First-principles data

- MnAuSb (F-43m): DFT-PBEsol (remark: not the ground state) density of states within about 0.4 eV of the Fermi level 0.496 states/eV per atom, spin polarisation near the Fermi level -38.95 %, largest spin moment on one atom 4.099 μB; vs experiment: ordered moment 4.2 μB (for Mn)
- LaYSi (I4/mmm), (100) surface, 4.4 Å film: PET-MAD-S 1.6 (machine-learned potential) surface energy 0.88 J/m²
- vacancy-ordered double perovskite Rb2PdCl6, (111) surface, 17.1 Å slab: DFT (r2SCAN) mean distance to the nearest neighbour 2.585 Å, distance between the film's outermost nuclei 14.20 Å, shortest distance between two atoms 2.328 Å
- monoclinic ordered Hg0.25Zn0.75Se (No. 8): PET-MAD-S 1.6 (machine-learned potential) formation energy -0.69 eV per atom
- monoclinic ordered In0.2Al0.8N (No. 12): DFT-PBEsol volume 9.1 Å³ per atom
- monoclinic KO3Cl (No. 11), (010) surface, 11.2 Å slab: DFT (r2SCAN) mean distance to the nearest neighbour 1.732 Å, distance between the film's outermost nuclei 10.62 Å, shortest distance between two atoms 1.474 Å
- rhombohedral InGaNAs (No. 160), (11-20) surface, 7.4 Å slab: PBE+D3 electron affinity 4.29 eV
- trigonal Ag8Br2SI5 (No. 156), two widely spaced dopants: PET-OMat-S (machine-learned potential) interaction energy of the pair (negative for attraction) 0.253 eV
- monoclinic MgSn2GeO4 (No. 6), two-dimensional structure, thickness of 2 layers: rVV10 (remark: doubtful) ionization energy 4.39 eV
- monoclinic Pb3Se2Te (No. 15), (010) surface, 6.6 Å slab: rev-vdW-DF2 (remark: doubtful: it includes the strain energy of another functional's geometry) surface energy 0.60 J/m²
- trigonal InAlPSb (No. 156), (11-20) surface, 4.3 Å slab: PET-OMat-S (machine-learned potential) surface energy 0.27 J/m²
- orthorhombic CoB (No. 62): DFT-PBE (remark: doubtful: it includes the strain energy of another functional's geometry) formation energy -0.38 eV per atom
- orthorhombic Pb2OFCl (No. 67), (110) surface, 5.3 Å slab: DFT-PBE electron affinity 2.46 eV
- monoclinic RuNiSi2 (No. 4): PET-OMat-S (machine-learned potential) volume 12.3 Å³ per atom
- trigonal NiCuIn (No. 156), (11-20) surface, 4.2 Å slab: DFT-PBE surface energy 0.94 J/m²
- TaNbO5 (P21/m), (010) surface, 9.6 Å film: HSE06@PBE electron affinity 3.29 eV